We ran WC on ordered CdS0.5Se0.5 in Pmn2_1, #31 and found that its cell volume per atom is 26.3 Å³/atom. When a (001)-oriented surface of stishovite (SiO2) (6.7 Å thick film) is calculated with HSE06@PBE, the calculated band gap E_g is 4.40 eV. Experimentally, bulk SiO2 (P42/mnm) has an optical gap of 8.75 eV (single crystal, 290 K, optical absorption threshold). We ran PET-OMAD-S (machine-learned potential) on WSSe in Pm (remark: doubtful: it includes the strain energy of another functional's geometry) and found that its formation energy from the elements is -0.75 eV/atom. We ran DFT (PBE) on a (100)-oriented surface of Co3Pd in Imm2, #44 (3.9 Å thick film) and found that its magnetization M is 1.51 Bohr magnetons per atom.